DFT results

We ran r2SCAN on spinel FeCr2S4 (Fd-3m) and found that its formation energy is -0.9 eV/atom. Experiment gives FeCr2S4 (Fd-3m) a formation enthalpy of -488.4 kJ/mol (powder, 298.15 K, solid-state galvanic cell EMF). We ran r2SCAN on CoBiBa2O5 (Cmc2_1, No. 36) and found that its Curie Weiss temperature is -342 K, its magnon bandwidth is 48 meV, its fastest magnon speed is 26 km/s and its slowest magnon speed is 0.53 km/s. We ran r2SCAN with HSE06 band edges on Nb on Sr's site in SrNb2O6 (P21/c) (remark: further charges may be stable) and found that its classical barrier to nonradiative capture (hole capture at charge +2) is 1.59 eV. We ran r2SCAN+rVV10 on CrO2F2 (C2/m, No. 12) and found that its quadrupole coupling size (O) is 13.3 MHz, its highest NQR line (O) is 3.70 MHz, its field gradient Vzz (F) is -8.61 ×10²¹ V/m² and its field gradient's asymmetry (F) is 0.78.